{"compound": "zirconium titanium nitride (ZrTi2N3)", "space_group": "Immm", "system": "(010) plane strained biaxially by +0.5%", "method": "PBE", "cell volume per atom [Å³/atom]": 10.6}
{"compound": "TaMoS3Se", "space_group": "P3m1", "method": "PBE+D3(BJ)", "cell volume per atom [Å³/atom]": 18.7}
{"compound": "W3Ge2Si4", "space_group": "Cm", "system": "(001) plane strained biaxially by +2.25%", "method": "PET-OMat-S (machine-learned potential)", "cell volume per atom [Å³/atom]": 14.7}
{"compound": "lead tin carbide (PbSn2C3)", "space_group": "P3m1", "system": "uniaxial [0001] strain of -3%", "method": "PBEsol", "cell volume per atom [Å³/atom]": 16.3}
{"compound": "Ga-Al-Bi compound GaAl2Bi3", "space_group": "Imm2", "method": "SevenNet-l3i5+D3(BJ) (machine-learned potential)", "cell volume per atom [Å³/atom]": 32.4}
{"compound": "lanthanum vanadium oxide (La2V2O9)", "space_group": "C2/m", "system": "5 GPa", "method": "PBEsol", "cell volume per atom [Å³/atom]": 12.6}
{"compound": "Cs2AgAlF6", "space_group": "Fm-3m", "method": "PET-MAD-S 1.6+D3(BJ) (machine-learned potential)", "cell volume per atom [Å³/atom]": 16.2}
{"compound": "Pt6GeSi2", "space_group": "P-62m", "system": "(0001) plane strained biaxially by -1%", "method": "PBE", "cell volume per atom [Å³/atom]": 15.2}
{"compound": "Zr2N2O", "space_group": "C2/m", "method": "MACE-MPA-0 (machine-learned potential)", "cell volume per atom [Å³/atom]": 12.6}
{"compound": "rhombohedral double perovskite Ba2BiTaO6", "system": "uniaxial [1-100] strain of -1%", "method": "MACE-MPA-0 (machine-learned potential)", "remark": "doubtful: the cells may differ in a second way, such as a distortion that only some of them made, so their differences needn't come from the stated change", "cell volume per atom [Å³/atom]": 16.3}
{"compound": "GeScInS4", "space_group": "R3m", "method": "rVV10", "cell volume per atom [Å³/atom]": 22.7}
{"compound": "Pd (palladium)", "system": "(110) plane strained biaxially by -3%", "method": "PBE", "cell volume per atom [Å³/atom]": 15.1, "experiment": "unstrained Pd (Fm-3m): volume 14.71 Å³/atom (diffraction)"}
{"compound": "Ga2CS", "space_group": "R3m", "method": "MS2", "cell volume per atom [Å³/atom]": 16.4}
{"compound": "indium oxide (In6O)", "space_group": "R-3m", "method": "PBEsol", "cell volume per atom [Å³/atom]": 30.4}
{"compound": "KNi2PBr", "space_group": "I4mm", "system": "at 2 GPa", "method": "WC", "cell volume per atom [Å³/atom]": 18.4}
{"compound": "2H-tungsten telluride", "method": "rev-vdW-DF2", "cell volume per atom [Å³/atom]": 26.6}